DFT results

| Compound | Space group | Case | measured | Method | Remark | Result |
|---|---|---|---|---|---|---|
| Y4Ce4Ba | I4/mmm | - | - | r2SCAN | without LO-TO splitting | top zone-centre optical mode 134 1/cm |
| Sc2Mg2O5 | P6_3/mmc | - | - | r2SCAN | - | ΔEf -3.37 eV per atom |
| SnSi8C | R3m | 3 GPa | - | LDA | - | volume per atom 18.1 Å³/atom |
| NiRuTiSi3 | Pm | - | - | r2SCAN | - | near-Fermi-level density of states (DOS, window half-width ≈ 0.4 eV) 0.418 states/eV per atom |
| zinc blende HgTe | - | ε_biax = -3% in the (110) plane, all other strains zero | - | LAK | - | strain-induced change in total energy 18.24 meV atom⁻¹; average of the two in-plane principal stresses (tension taken as positive) -2.716 GPa |
| Cu2CaO3 | Pmmn | -1.5% [100] uniaxial strain | - | LDA | - | near-Fermi-level density of states (DOS, window half-width ≈ 0.4 eV) 0.287 states/eV per atom |
| PdCoSrO6 | P-31m | - | - | HSEsol | - | magnetic moment per atom 0.11 μ_B/atom |
| Ag3Au2 | Immm | shear strain of +3.6% between the [010] and [100] directions | - | r2SCAN | - | mean nearest-neighbor separation 2.873 Å; minimum first-shell coordination distance d_min of Ag 2.872 Å; longest Ag–neighbour distance in the first coordination sphere 2.957 Å |
| Si | C2/m | +3.6% biaxial strain parallel to (010) | unstrained Si (phase not stated): electron mass 0.19 m_e (smallest effective mass) | PBEsol | doubtful | electron band mass 0.26 mₑ |
| CdPd3 | Pm-3m | constrained to the Pd3In lattice | - | WC | - | bulk modulus K 150 GPa |
| PtSbS | P2_13 | 6 GPa | - | LDA | - | near-Fermi-level density of states (DOS, window half-width ≈ 0.4 eV) 0.411 states/eV per atom |
| IrY6O12 | R-3 | - | - | LDA | - | highest spin moment of any atom 1.347 μ_B |
| Al2La4O | I4/mmm | - | - | PBEsol | - | ΔEf -0.93 eV per atom |
| PbGaZn4Ag2Ba2 | C2 | -2.4% strain along the [010] axis, no transverse cell relaxation | - | PET-OMAD-S (machine-learned potential) | - | strain-induced change in total energy 2.989 meV atom⁻¹; σ_uniaxial (tensile > 0) -1.773 GPa |
| Pt2NiCo4Ru | R-3m | - | - | PET-OMat-S (machine-learned potential) | - | volume per atom 12.8 Å³/atom |
| NbTlBa2O6 | R-3 | +1.6% [0001] uniaxial strain | - | TASK | - | electron band mass 0.32 mₑ |
| Bi2O2Se | I4/mmm | -1.6% uniaxial strain along [100] | unstrained Bi2O2Se (I4/mmm): volume 18.49 Å³/atom (diffraction) | PBEsol | - | volume per atom 18.2 Å³/atom |
| Ag2Sb2MnSe6 | C2/c | - | - | EV93 | - | magnetic moment per atom 0.34 μ_B/atom |
| WPt2Se4STe | Cm | - | - | HSE06 | - | near-Fermi-level density of states (DOS, window half-width ≈ 0.2 eV) 0.231 states/eV per atom |
| HgZn2CdSe4 | I-4 | - | - | HSE06 | - | volume per atom 26.0 Å³/atom |
| Au2BaGe | P6_3/mmc | constrained to the BaNi2Ge lattice | - | HISS | - | near-Fermi-level density of states (DOS, window half-width ≈ 0.2 eV) 0.323 states/eV per atom |
| AgBaPO4 | I-4 | - | - | PBEsol | - | median energy of optical excitations 9.919 eV |
| Hg4Cd2S3Se3 | Cm | -2.4% biaxial strain parallel to (100) | - | WC | - | strain-induced change in total energy 3.656 meV atom⁻¹; average of the two in-plane principal stresses (tension taken as positive) -0.903 GPa |
| KCsI2O6 | Pm | - | - | HSE06+BSE | - | binding energy of the first direct exciton 0.735 eV; excitation energy of the lowest-lying bright excitonic state 3.475 eV; index of refraction at 589 nm (excitons included) 1.939 |